Calculated properties

formula  symmetry  case  method  remark  result  experimental value
rhombohedral Hf₂RhAl₃  R-3m  -  r2SCAN+rVV10  -  formation enthalpy -0.74 eV/atom  -
orthorhombic TlBiF₈  Cmmm  -  r2SCAN meta-GGA  -  effective mass of electrons 1.32 m_0  -
potassium-doped SnO with a dopant concentration of 10^19.72 cm⁻³, annealed at 250 °C after growth at 700 °C, an anion share of 1 and a hydrogen partial pressure of 10^−2 bar  -  -  VASP (PBEsol)  hydrogen from H2 or its compound with the anion, whichever gives it the lower chemical potential  log10 of the free hole concentration p in cm⁻³ 19.74; base-10 logarithm of the compensating charge per cubic centimeter 15.9; thermodynamic supersaturation 0.182 eV  -
C: diamond with 1 N, 2 Si and 1 H added, and 4 C removed, in charge state −1, structure ef235a  -  -  Ours   (PBEsol)  -  E − E_start -0.02 eV  -
W2N3  R-3m  -  r2SCAN meta-GGA  -  formation enthalpy -0.12 eV/atom  -
B2 ruthenium monosilicide  -  -  DFT (PBEsol)  -  formation enthalpy -0.72 eV/atom  RuSi (phase not stated): formation enthalpy -67 kJ/mol (298 K)
H|Ge2Si1|H at +1.5% strain with 8×10¹² holes per cm²  -  -  VASP (PBE, rigid bands)  -  Stark-effect gap shift ΔEg 45 meV  -
NC-functionalized silicon face of −2.3%-strained 3C-SiC(111)  -  -  Ours   (r2SCAN)  -  ionization potential 10.2 eV; vacuum level relative to the conduction band minimum 8.62 eV  -
hexagonal KAs₄O₆Cl  P6/mmm  -  HSE06 hybrid DFT  -  theoretical bandgap energy 4.61 eV  -
SnS grown at 700 °C (anion share 1) with Na at a doping level of 10^19.9 cm⁻³  -  -  HSE (33% exact exchange)  -  acceptor energy level 0.00140 eV  -
neodymium dititanate pyrochlore  -  -  HSE06 hybrid DFT  4f levels left out  theoretical Eg (direct) 4.47 eV  -
YNiSb  F-43m  (110) surface, no spin  r2SCAN+rVV10  -  E_surf 1.56 J/m2  -
monoclinic Al₃AsTe₃  Cm  -  HSE06+D3  -  theoretical Eg (direct) 1.24 eV; mass per unit volume 4.67 g/cm^3; ΔE vs. competing phases 13 meV atom⁻¹  -
rhombohedral PbCd(BO₃)₂(10-14) surface  R-3  -  r2SCAN+rVV10  -  ionization potential (semilocal DFT) 7.46 eV; electron affinity Eea calculated with a semilocal XC functional 5.47 eV  -
GaSb grown at 700 °C (anion share 0.83) with Be at a doping level of 10^20.1 cm⁻³  -  -  HSE (33% exact exchange) defect energies in mass action  in holes, at the solubility limit  log₁₀(doping limit/cm⁻³) 20.22  -
monoclinic yttrium thiophosphate  C2/m  -  r2SCAN+rVV10  -  average volume per atom 24.8 Å³ per atom  YPS4 (I41/acd): volume 22.47 Å³/atom (diffraction)
La2CO2  C2/m  (001) surface  r2SCAN+rVV10  -  work function 2.53 eV  -
ZnAl2Rh2O7  R3m  -  r2SCAN meta-GGA  -  formation enthalpy -2.03 eV/atom  -
cubic YScPd₂(111) surface  Fm-3m  -  r2SCAN+rVV10  -  work function 3.30 eV  -
H–Si₆–H structure stretched by 2.1% and carrying 25×10¹² holes per square centimeter  -  -  VASP (PBE, rigid bands)  -  Stark-effect gap shift ΔEg -88 meV  -
monoclinic niobium ditelluride  -  -  r2SCAN+D4  -  mass per unit volume 7.15 g/cm^3; ΔE vs. competing phases -51 meV atom⁻¹; N(EF) 0.37 per eV per atom  density 7.6 g/cm³
orthorhombic LaRhZn(101) surface  Pnma  -  RPBE  -  C adsorption energy (RPBE) 2.40 eV  -
SiC: 4H-SiC with 2 Al and 3 C added, and 2 Si removed, in charge state −1, structure 728aae  -  -  r2SCAN meta-GGA  -  E − E_start -8.61 eV  -
tetragonal LiMgHfPd(001) surface  P4/nmm  -  learned potential, on a structure that it relaxed and DFT didn't  -  machine-learning force field (MLFF) adsorption energy ΔE_ads of H at a geometry relaxed only with the MLFF -0.52 eV  -
TiN: the TiN(001) surface with 2 Cl and 1 H added, and 1 Ti removed, structure 23adff  -  -  r2SCAN meta-GGA  -  E − E_start -2.09 eV  -
HO–Si–Si(O)–NH2 dimers  -  -  VASP (PBE, half hole)  -  O 1s CLS -0.11 eV  -
dehydrated K-natrolite (K₂Al₂Si₃O₁₀)  -  -  r2SCAN meta-GGA  -  average volume per atom 14.7 Å³ per atom  -
reidite (ZrSiO4)  I41/a  neutral Si vacancy, Si-rich  r2SCAN meta-GGA  -  ΔEf 13.93 eV  -
CuGa5Te8  P-42m  -  r2SCAN+rVV10  -  formation enthalpy -0.36 eV/atom  -
KBiO3  R-3  -  r2SCAN meta-GGA  -  formation enthalpy -1.29 eV/atom  -
GaP with 10% GaAs, doped with 10^19.1 cm⁻³ Be, grown at 1000 °C with anion share 0.45  -  -  HSE (33% exact exchange) defect energies in mass action  -  thermodynamic supersaturation -0.226 eV  -
tetragonal Pd₂B  I4/mcm  -  DFT (PBE)  -  magnetic moment per atom 0.00 μB per atom  -